r2SCAN+rVV10 gives HoErN2 (R-3m) a volume of 14 Å³ per atom. r2SCAN+rVV10 predicts that AlSbBr$_6$ (Cm, #8) has a volume of 34 Å³ per atom. DFT (r2SCAN) predicts that Mg2HfZrN4 (Imma) has a volume of 11 Å³ per atom. r2SCAN+rVV10 predicts that BaHfSe3 (P63/mmc) has a volume of 28 Å³ per atom. r2SCAN+rVV10 predicts that ScCr2O3Cl3 (Pmmn) has a volume of 17 Å³ per atom. DFT (r2SCAN) gives the Tm-Rh-Ir compound Tm$_8$Rh$_3$Ir$_5$ (Pm-3m, #221) a volume of 19 Å³ per atom. DFT (r2SCAN) gives nickel telluride (Ni$_3$Te$_2$) (P2$_1$/m, #11) a volume of 17 Å³ per atom. Experiment gives it a volume of 17.41 Å³/atom (diffraction). DFT (r2SCAN) gives iron nickel phosphide (FeNiP) (F-43m, #216) (spin polarization neglected) a volume of 11 Å³ per atom. DFT (r2SCAN) gives the Lu-Ni-Zn compound LuNi$_3$Zn$_2$ (P6/mmm, #191) a volume of 14 Å³ per atom. r2SCAN+rVV10 gives Cu$_2$MnSiSe$_4$ (Pmn2$_1$, #31) a volume of 21 Å³ per atom. DFT (r2SCAN) predicts that cesium thallium oxide (CsTlO$_2$) (R-3m, #166) has a volume of 18 Å³ per atom. r2SCAN+rVV10 gives TlP$_4$F (P2$_1$/m, #11) a volume of 20 Å³ per atom. DFT (r2SCAN) predicts that LuYWO6 (P-1) has a volume of 12 Å³ per atom. DFT (PBE) gives PuZr$_2$Si$_2$Sb$_2$ (I4/mmm, #139) a volume of 22 Å³ per atom. DFT (r2SCAN) gives K$_4$MnOF$_4$ (P2$_1$/m, #11) a volume of 18 Å³ per atom. DFT (r2SCAN) predicts that the La-Co compound LaCo$_3$ (P6$_3$/mmc, #194) has a volume of 18 Å³ per atom. r2SCANh gives lithium magnesium zinc phosphide (Li$_2$MgZnP$_2$) (P-4m2, #115) a volume of 17 Å³ per atom. DFT (r2SCAN) gives the Ca-Ni-Sn compound CaNiSn (P2$_1$/c, #14) a volume of 22 Å³ per atom. DFT (r2SCAN) predicts that calcium cobalt germanide (CaCo$_3$Ge$_2$) (P6/mmm, #191) has a volume of 14 Å³ per atom. DFT (PBE) gives lithium silver germanide (LiAg$_2$Ge) (Fm-3m, #225) a volume of 17 Å³ per atom. When it is measured, the volume is 15.82 Å³/atom (diffraction). DFT (PBE) predicts that CaBeF4 (I41/a) has a volume of 11 Å³ per atom. DFT (r2SCAN) predicts that the Li-Ir compound LiIr (P6$_3$/mmc, #194) has a volume of 13 Å³ per atom. Measurements on LiIr (P-6m2) find a volume of 13.36 Å³/atom (diffraction). DFT (r2SCAN) predicts that cesium copper fluoride (CsCuF$_5$) (Cmc2$_1$, #36) has a volume of 18 Å³ per atom. r2SCAN+rVV10 gives thallium tantalum oxide (TlTaO$_3$) (R3m, #160) a volume of 13 Å³ per atom. DFT (r2SCAN) gives magnesium rhodium hydride (Mg$_2$RhH$_6$) (Fm-3m, #225) a volume of 8 Å³ per atom. DFT (r2SCAN) predicts that LuNi4In (F-43m) has a volume of 14 Å³ per atom. r2SCAN+rVV10 gives thallium mercury oxide (Tl$_2$HgO$_2$) (C2/m, #12) a volume of 21 Å³ per atom. DFT (r2SCAN) predicts that Heusler LuPd2Pb (Fm-3m) has a volume of 19 Å³ per atom. r2SCAN+U gives molybdenum chloride (MoCl$_3$) (P-31m, #162) a volume of 27 Å³ per atom. Measurements on MoCl3 (C2/c) find a volume of 22.32 Å³/atom (diffraction). r2SCAN+U predicts that La2CuFeO6 (P21/c) has a volume of 12 Å³ per atom. r2SCAN+U predicts that MnPO$_4$ (C2/c, #15) has a volume of 11 Å³ per atom. r2SCAN+U predicts that potassium iron oxide (KFeO$_2$) (P6$_3$22, #182) has a volume of 19 Å³ per atom. In the lab, KFeO2 (Pbca) shows a volume of 15.55 Å³/atom (diffraction).